Computed values

δ-tungsten mononitride (space group P-6m2, no. 187), (11-20) surface plane, slab thickness = 8.6 Å / PBE / work function: 4.47 eV; vs observed: WN (phase not stated): work function 5 eV
CdMnSe2 (space group R3m, no. 160), (11-20) surface plane, slab thickness = 6.4 Å / PBE / mean distance to the nearest neighbour: 2.531 Å / distance between the film's outermost nuclei: 4.705 Å / shortest distance between two atoms: 2.469 Å
GeN8Si5 (space group Pm, no. 6), neutral V(N) (site 3 of 8), pure-element reservoirs, 28-atom supercell / PET-OMat-S+D3(BJ) (machine-learned potential) / formation energy: 3.31 eV
titanium dioxide (space group P3_121, no. 152), (10-11) surface plane, slab thickness = 7.8 Å / PBEsol / electron affinity: 4.46 eV; vs observed: TiO2 (phase not stated): electron affinity 3.9 eV
Al2Mg (space group P-3m1, no. 164), neutral V(Al), 27-atom supercell / r²SCAN / density of states within about 0.4 eV of the Fermi level: 0.358 states/eV per atom
Sn2SSe (space group Pmc21) / LDA / volume: 24.4 Å³ per atom
cassiterite (tin dioxide), neutral V(O), biaxial ε∥ = +3% on (001), 24 atoms/cell / LDA / calculated widest gap near the Fermi level: 1.101 eV / calculated gap between filled and empty levels: 1.101 eV; vs observed: SnO2 (P42/mnm): band gap 3.6 eV (n-type)
dinickel germanide (space group P6_3/mmc, no. 194) / PBEsol / volume: 11.4 Å³ per atom
manganese selenite (space group Pnma, no. 62), (100) surface plane, slab thickness = 12.0 Å / PBEsol (remark: not the ground state) / largest spin moment on one atom: 3.996 μB
low cristobalite (silica), Sb(Si), substitution level 1/8 / LDA / net spin moment of the cell: 1 μB / largest spin moment on one atom: 0.438 μB
Ir3O8Ru (space group Cmmm, no. 65), Ta(Ir) (site 1 of 2), substitution level 1/6 / r²SCAN / lattice constant a: 6.458 Å / lattice constant b: 6.408 Å / lattice constant c: 6.296 Å / mean distance from the doped site to its 6 nearest neighbours: 1.981 Å / change in volume per atom: 1.676 %
ScRuGe (space group P-62m), (10-10) surface, 17.8 Å film / PET-OMAD-S (machine-learned potential) / surface energy: 2.10 J/m²
Janus SSeSn (space group P3m1, no. 156), two-dimensional structure, 1 layer thick / optB88-vdW / calculated band gap: 0.87 eV; vs observed: SSeSn (alloy, P-3m1): band gap 1.59 eV (nanostructure, diffuse reflectance)
white tin (tin), (001) surface plane, slab thickness = 11.1 Å / PBEsol / work function: 4.12 eV; vs observed: Sn (I41/amd): work function 4.42 eV
yttrium(III) selenide (space group R-3m, no. 166), two-dimensional structure, N = 3 layers / r²SCAN / calculated band gap: 2.08 eV
hexagonal close-packed iridium, (10-10) surface plane, slab thickness = 11.8 Å / r²SCAN / surface energy: 2.47 J/m²
GaIn3Te4 (space group I-42m, no. 121) / r²SCAN / volume: 32.2 Å³ per atom
aluminum selenide (space group Cc, no. 9), (010) surface plane, slab thickness = 10.0 Å / PBE0@PBE / electron affinity: 3.48 eV
titanium arsenide (space group P6_3/mmc, no. 194) / SevenNet-0 (machine-learned potential) / formation energy: -0.95 eV per atom
pyrite-type zinc diselenide, (110) surface plane, slab thickness = 6.7 Å / HSE06@PBE / calculated band gap: 1.57 eV
WCTe (space group Cmc21), sheet, 3 layers / PBEsol / density of states within about 0.2 eV of the Fermi level: 0.530 states/eV per atom
Ge4PbSi3 (space group P-43m, no. 215) / HSE06 / calculated band gap: 0.36 eV
AlCo2Pb2 (space group P-3m1, no. 164), neutral V(Co), pure-element reservoirs, 30-atom supercell / PET-OMat-S (machine-learned potential) (remark: doubtful: it relaxed to a cell whose proportions differ from the given one's by over 8%) / formation energy: -0.12 eV
AlAs3Ga2 (space group Cm, no. 8), neutral As(Al), pure-element reservoirs, 30-atom supercell / LDA (remark: doubtful: it includes the strain energy of another functional's geometry) / formation energy: 2.21 eV